Simulation summary

DFT-r2SCAN predicts that CaSiCl6 (R-3) has a volume of 23.7 Å³/atom. DFT-PBEsol predicts that SnHgCu₂SSe₃ (No. 39) has a volume of 23.5 Å³/atom. In the lab, GaCsSe3 (P21/c) shows a volume of 32.34 Å³/atom (diffraction). DFT-HSE06 gives GaCsSe₃ (No. 9) a volume of 35.3 Å³/atom. WC predicts that Cu5RuAl6 (Cmmm) has a volume of 13.1 Å³/atom.